{"formula": "K₄IBrCl₂F₄", "sg": "Amm2", "xc": "PBEsol", "remark": "without LO-TO splitting", "highest Γ-point phonon frequency [cm-1]": 356}
{"formula": "LaCuSi", "sg": "P6₃/mmc", "xc": "HSE06", "remark": "without LO-TO splitting", "highest Γ-point phonon frequency [cm-1]": 275}
{"formula": "MgZnO2", "sg": "Pmn21", "case": "+0.8% biaxial strain in the (001) plane", "xc": "MACE-MPA-0 (machine-learned potential)", "mean atomic volume [Å^3/atom]": 12.9}
{"formula": "Mg₂ZrO₄", "sg": "C2/m", "xc": "TM", "mean atomic volume [Å^3/atom]": 12.9}
{"formula": "Sn₂Si₂Ge₃C", "sg": "Cmm2", "xc": "PBEsol", "bulk modulus K [GPa]": 78}
{"formula": "Fr₂RhF₅", "sg": "P4/mmm", "case": "-2% biaxial strain in the (001) plane", "xc": "r2SCAN", "magnetic moment per atom [μB per atom]": 0.00}
{"formula": "WTa₂Al", "sg": "P4₂/mmc", "xc": "PBEsol", "remark": "without LO-TO splitting", "highest Γ-point phonon frequency [cm-1]": 325}
{"formula": "AgPCO", "sg": "P2₁/m", "xc": "LDA", "bulk modulus K [GPa]": 15}
{"formula": "PdCd", "sg": "Pm3̄m", "xc": "LAK", "mean atomic volume [Å^3/atom]": 18.7, "experimental value": "PdCd (P4/mmm): volume = 16.64 Å³/atom (diffraction)"}
{"formula": "Zn₂Sn", "sg": "Fm3̄m", "xc": "HSE06", "C44 [GPa]": 14.46, "Poisson's ratio (Hill)": 0.418, "longitudinal wave velocity of the polycrystalline aggregate [km s⁻¹]": 3.209, "v_t (polycrystal) [km s⁻¹]": 1.207, "Debye temperature from elastic constants [K]": 145.6}
{"formula": "Mg₄IrMn", "sg": "I422", "xc": "r2SCAN", "mean atomic volume [Å^3/atom]": 19.2}
{"formula": "Ta3VCr8", "sg": "P-4m2", "xc": "PBEsol", "formation energy from the elements [eV atom⁻¹]": -0.07}